First-principles data

| formula | space group | system | experiment | method | remark | computed smallest direct gap [eV] |
|---|---|---|---|---|---|---|
| ilmenite BiNaO₃ | - | +3.6% shear strain between [11-20] and [1-100] | - | rSCAN | - | 1.647 |
| trigonal ordered Mg₀.₂₅Cd₀.₇₅O | P3m1 | - | - | GW (G₀W₀@PBE) | - | 0.614 |
| SnSSe | P21/m | - | - | PBE+D3(BJ) | - | 0.765 |
| hexagonal ordered Si₀.₅Sn₀.₅ | P6₃mc | - | - | DFT-PBE | - | 0.186 |
| monoclinic AlIn₅P₄As₂ | Cm | on the lattice of Ga5AlP4As2 | - | PBE+D3(BJ) | - | 1.519 |
| rhombohedral LaBa₂SbO₆ | R3̄ | - | - | HSE06@PBE | - | 6.041 |
| zinc-blende SnC | F-43m | +1.6% uniaxial strain along [110], other dimensions held | - | WC | - | 0.621 |
| monoclinic ordered AlSe₀.₅S₀.₅ | P2₁/m | - | - | GW (G₀W₀@PBE) | - | 2.712 |
| orthorhombic AlLaO₃ | Imma | - | AlLaO3 (perovskite, R-3c): band gap 5.6 eV | r²SCAN+rVV10 | - | 4.268 |
| orthorhombic ordered Ga₀.₅Al₀.₅As₀.₅Sb₀.₅ | Pmm2 | - | - | DFT-r2SCAN | - | 0.715 |
| cubic SnTi₃C₄ | P4̄3m | - | - | DFT-HSE06 | - | 2.339 |
| monoclinic ordered CdAl₁.₅Ga₀.₅S₄ | C2 | +4.5% biaxial strain in the (010) plane | - | DFT-PBEsol | - | 2.249 |
| monoclinic NbYMg₂O₆ | Cc | - | - | DFT-PBE | - | 3.597 |
| trigonal ordered W₀.₅Mo₀.₅S₁.₇₅Se₀.₂₅ | P3m1 | at 1.5 GPa | - | GFN1-xTB (tight binding) | doubtful: it relaxed to a cell whose proportions differ from the given one's by over 8% | 0.839 |
| 2H-SiC | P63mc | +1.5% shear strain between [1-100] and [0001] | unstrained SiC (3C, F-43m): smallest direct gap 6.0 eV (298 K) | HSE06@PBE | - | 5.071 |
| orthorhombic Sb₂Se₃ | Pnma | +1.5% biaxial strain in the (100) plane | unstrained Sb2Se3 (orthorhombic, Pnma): smallest direct gap 1.17 eV (298 K) | HSE06@PBE | - | 1.277 |
| tetragonal ordered Ba₀.₅Sr₀.₅TiO₃ | P4/mmm | at 3 GPa | Ba0.5Sr0.5TiO3 (alloy, Pm-3m): smallest direct gap 3.96 eV (film, optical transmittance) | DFT-r2SCAN | - | 2.379 |
| LuTaS2Se2 | - | sheet, +0.5% biaxial strain in its plane | - | RPBE | doubtful: the gap is so narrow that the bands may be crossed or inverted | 0.062 |
| LaLuO3 | Pnma | +1.6% biaxial strain in the (010) plane | unstrained LaLuO3 (perovskite, Pnma): optical gap 5.6 eV | HSE06@PBE | - | 7.387 |
| monoclinic Li₂TeO₃ | Cc | -0.5% biaxial strain in the (100) plane | - | PBE0@PBE | - | 4.939 |
| gamma-Sn₃N₄ | - | - | band gap 1.55 eV (γ, spinel) | PBE0@PBE | - | 2.206 |
| sphalerite (ZnS) | - | -1% uniaxial strain along [110] | unstrained ZnS (sphalerite, F-43m): band gap 3.54 eV (298 K) | PBE+D3(BJ) | - | 2.145 |
| BN | P63/mmc | - | BN (hexagonal (layered), P63/mmc): smallest direct gap 6.42 eV (film, 300 K, photocurrent excitation spectroscopy) | vdW-DF-cx | - | 3.461 |
| orthorhombic CdPbCs₂Br₆ | Pmm2 | - | - | r²SCAN+rVV10 | - | 2.263 |